Calculated properties

Q: What does PBEsol give for trigonal CsRbTeF6 (#143) ((0001) plane strained biaxially by +1%) (remark: without LO-TO splitting)?
A: The ω_max(Γ) is 504 cm^-1.

Q: What does HSE06 give for hexagonal TiVInC (#186) (remark: without LO-TO splitting)?
A: The ω_max(Γ) is 675 cm^-1.

Q: What does PBEsol give for monoclinic Ir2SbAsSe2 (#4) (under uniaxial strain of -2.25% in the [001] direction, other dimensions fixed) (remark: without LO-TO splitting)?
A: The ω_max(Γ) is 272 cm^-1.

Task: estimate the MACE-MPA-0 (machine-learned potential) result for NiCu3In2 (P-3m1) (remark: without LO-TO splitting).
Answer: ω_max(Γ) 184 cm^-1

Q: What does r2SCAN give for cubic Rb2CdF6 (#225) (remark: without LO-TO splitting)?
A: The ω_max(Γ) is 472 cm^-1.

Task: estimate the r2SCAN+rVV10 result for monoclinic KSnBrI2 (#11) (remark: without LO-TO splitting).
Answer: ω_max(Γ) 200 cm^-1

Q: What does r2SCAN give for Ba2InPO6 (Fm-3m) (+2.25% biaxial strain in the (001) plane, other dimensions held) (remark: without LO-TO splitting)?
A: The ω_max(Γ) is 695 cm^-1.

Task: estimate the r2SCAN result for LaGe2TaO8 (I-4m2) (remark: without LO-TO splitting).
Answer: ω_max(Γ) 891 cm^-1

Q: What does r2SCAN give for open-framework Si (Si24) (#63) (uniaxial strain ε = -1.6% along [010]) (remark: without LO-TO splitting)?
A: The ω_max(Γ) is 548 cm^-1.
When unstrained Si (diamond cubic, Fd-3m) is measured, the highest zone-centre phonon is 520 cm⁻¹ (single crystal, micro-Raman).

Q: What does PBEsol give for Cs6OSe2 (P-3m1) (remark: without LO-TO splitting)?
A: The ω_max(Γ) is 235 cm^-1.

Task: estimate the r2SCAN+D3(BJ) result for ZrPt2S5Se (P3m1) (remark: without LO-TO splitting).
Answer: ω_max(Γ) 356 cm^-1

Task: estimate the r2SCAN+D3(BJ)-ATM result for tetragonal ScAgF4 (#123) (remark: without LO-TO splitting).
Answer: ω_max(Γ) 468 cm^-1

Task: estimate the r2SCAN result for rhombohedral Ti2PtNiGe2 (#160) (uniaxial strain ε = -2% along [0001]) (remark: without LO-TO splitting).
Answer: ω_max(Γ) 306 cm^-1

Q: What does MACE-MPA-0 (machine-learned potential) give for rhombohedral Zr2V3Ir (#166) (remark: without LO-TO splitting)?
A: The ω_max(Γ) is 218 cm^-1.

Task: estimate the r2SCAN result for Sc2CrAuC (P4/mmm) (at 4 GPa) (remark: without LO-TO splitting).
Answer: ω_max(Γ) 729 cm^-1

Q: What does PET-OMAD-S (machine-learned potential) give for cubic MgLu3O (#221) (under biaxial strain of +3% in the (111) plane, other dimensions fixed) (remark: without LO-TO splitting)?
A: The ω_max(Γ) is 306 cm^-1.